Computed values

Task: estimate the DFT-PBE result for Ga2PAs (space group P3m1).
Answer: mean atomic volume 22 Å³ per atom

Q: What does MACE-MPA-0 (machine-learned potential) give for trigonal CoCu (space group P3m1)?
A: The mean atomic volume is 11 Å³ per atom.

Task: estimate the PET-OMat-S (machine-learned potential) result for Sr3ZnFe2O6 (space group P4/mmm).
Answer: mean atomic volume 14 Å³ per atom

Q: What does DFT-PBE give for monoclinic RhAgCu4 (space group Cm)?
A: The mean atomic volume is 13 Å³ per atom.

As measured, GeTe (Fm-3m) has a volume of 27.27 Å³/atom (diffraction).
Q: What does DFT-PBE give for cubic GeTe?
A: The mean atomic volume is 27 Å³ per atom.

In experiments on unstrained SiC (F-43m), the volume is 10.35 Å³/atom (diffraction).
Task: estimate the CHGNet 0.3.0 (machine-learned potential) result for 3C-SiC (space group F-43m) (-2% biaxial strain in the (111) plane).
Answer: mean atomic volume 10 Å³ per atom

When unstrained ZnGeAs2 (I-42d) is measured, the volume is 22.40 Å³/atom (diffraction).
Task: estimate the PBE+D3(BJ) result for chalcopyrite ZnGeAs2 (space group I-42d) (-3% uniaxial strain along [001]).
Answer: mean atomic volume 22 Å³ per atom

Q: What does DFT-PBE give for tetragonal HfZrGeSiO8 (space group I-4) ((001) plane strained biaxially by +0.8%)?
A: The mean atomic volume is 10 Å³ per atom.

Measurements on Ta (P-421m) find a volume of 18.41 Å³/atom (diffraction).
Task: estimate the DFT (LDA) result for ω-Ta (space group P6/mmm).
Answer: mean atomic volume 18 Å³ per atom

When RbH (Fm-3m) is measured, the volume is 27.50 Å³/atom (diffraction).
Task: estimate the MS2 result for hexagonal RbH (space group P63/mmc).
Answer: mean atomic volume 33 Å³ per atom

Q: What does PBE+D3(BJ) give for orthorhombic Sb2CO5 (space group Imm2) (at p = 3 GPa)?
A: The mean atomic volume is 13 Å³ per atom.

Q: What does PET-OMAD-S (machine-learned potential) give for TiMo2 (space group Fmmm) (-2% uniaxial strain along [010])?
A: The mean atomic volume is 15 Å³ per atom.